Ca2RuZn3 (space group R-3m, no. 166) / DFT-r2SCAN / density of states N(E) averaged over approximately E_F ± 0.4 eV: 0.469 states/eV per atom
Nb2Mo3Si (space group Cmmm, no. 65) / vdW-DF3-opt1 / density of states N(E) averaged over approximately E_F ± 0.4 eV: 0.768 states/eV per atom / energy of mixing ΔE_mix (reference states: Nb5Si and Mo5Si, both in space group Cmmm): -42.82 meV per atom
MoCo3 (space group Pm-3m, no. 221) / r2SCAN+rVV10 / density of states N(E) averaged over approximately E_F ± 0.4 eV: 0.739 states/eV per atom / spin polarisation near the Fermi level: 14.28 % / maximum local spin moment: 0.519 Bohr magnetons
TiAlCo2 (space group P4/mmm, no. 123) / DFT-PBEsol / density of states N(E) averaged over approximately E_F ± 0.4 eV: 0.689 states/eV per atom / spin polarisation near the Fermi level: 17.02 % / highest Gamma-point phonon wavenumber of the calculated cell: 367.5 cm^-1 / maximum local spin moment: 0.411 Bohr magnetons [experiment: TiAlCo2 (Fm-3m): ordered moment = 0.35 μB (for Co)]
V2Te (space group P4/nmm) / HSE06+D3(BJ) / density of states N(E) averaged over approximately E_F ± 0.4 eV: 0.523 states/eV per atom
CeCoSiGe2 (space group I4mm, no. 107) / DFT-HSE06 / density of states N(E) averaged over approximately E_F ± 0.4 eV: 0.528 states/eV per atom / energy of mixing ΔE_mix (reference states: CeCoGe3 and CeCoSi3, both in space group I4mm): 20.87 meV per atom
VCoAs (space group P4/nmm, no. 129) / DFT-PBEsol / density of states N(E) averaged over approximately E_F ± 0.4 eV: 1.055 states/eV per atom / highest Gamma-point phonon wavenumber of the calculated cell: 330.3 cm^-1
MnPt (platinum manganese) (space group Pmma, no. 51) / DFT (LDA) / density of states N(E) averaged over approximately E_F ± 0.4 eV: 0.759 states/eV per atom / maximum local spin moment: 3.591 Bohr magnetons [experiment: MnPt (P4/mmm): ordered moment = 4.3 μB (powder, for Mn, 295 K, neutron diffraction)]